Simulation summary

Mo2ZrN3 (space group #164), -1% biaxial strain in the (0001) plane by DFT (PBE) => V/N 10.6 Å³ per atom
AlB3N4 (space group #44), at 0.5 GPa by PBE+D3(BJ) => V/N 9.7 Å³ per atom
rocksalt LuN, +0.8% biaxial strain in the (001) plane by PET-OMat-S (machine-learned potential) => V/N 13.6 Å³ per atom; vs experiment: unstrained LuN (Fm-3m): volume 13.53 Å³/atom (diffraction)
ordered W0.5Mo0.5P1.5Sb0.5 (space group #8) by DFT (r2SCAN) => V/N 16.4 Å³ per atom
Zn7S4Se3 (space group #160), R3m order with 14% unlike pairs by DFT (PBEsol) => V/N 20.6 Å³ per atom
TiAl2NbCo8 (space group #160) by DFT (PBEsol) => V/N 11.8 Å³ per atom
ordered InTe0.25Se0.25S0.5 (space group #156) by SevenNet-l3i5+D3(BJ) (machine-learned potential) => V/N 29.5 Å³ per atom
Sn4GeSeTe4 (space group R3m), at 3 GPa by DFT (PBE) => V/N 28.9 Å³ per atom
Ni3Cu3Sn2 (space group #166), at 2.5 GPa by DFT (PBEsol) => V/N 12.9 Å³ per atom
beta-GaN by PBE+D3(BJ) => V/N 11.7 Å³ per atom; vs experiment: GaN (P63mc): volume 11.52 Å³/atom (diffraction)
ordered In0.5Ga0.25Al0.25Sb (space group #115) by PET-OMat-S+D3(BJ) (machine-learned potential) => V/N 31.9 Å³ per atom
Al5InP6 (space group #157) by DFT (r2SCAN) => V/N 21.3 Å³ per atom
fluorite-type SrCl2 by SevenNet-0 (machine-learned potential) => V/N 29.2 Å³ per atom; vs experiment: volume 28.30 Å³/atom (diffraction)
GaAlP2 (space group P3m1), P3m1 order with 25% unlike pairs by DFT (r2SCAN) => V/N 20.6 Å³ per atom
ordered In0.5Al0.5N (space group #156), +1.5% uniaxial strain along [0001] by DFT (PBEsol) => V/N 13.0 Å³ per atom
Pb2ZrSnO6 (space group #25), -0.75% uniaxial strain along [100] by DFT (r2SCAN) => V/N 14.2 Å³ per atom